* Pb2Sn4SSe5 (Cm), -0.5% uniaxial strain along [001]: PBE mean atomic volume 28.2 Å3/atom
* Ni3Pd3GeSi2 (P-6): SevenNet-l3i5 (machine-learned potential) C44 57.97 GPa, Poisson's ratio νH in the Hill approximation 0.388, polycrystalline longitudinal elastic wave velocity vl 5.175 km/s, aggregate shear-wave velocity VS 2.217 km/s, elastic-constant Debye temperature TD 316.4 K
* corundum-type In2O3 (R-3c), +2% biaxial strain in the (0001) plane, other dimensions held: PET-OMAD-S (machine-learned potential) (remark: without LO-TO splitting) highest-frequency Γ mode without LO–TO splitting 545 cm-1; vs lab value: In2O3 (R-3c): highest zone-centre phonon 590 cm⁻¹ (the highest Raman-active mode, of Eg symmetry, at room temperature, by Raman scattering, on a powder)
* VBaF7 (P2_1/m): PBE+U heat of formation -3.27 eV atom⁻¹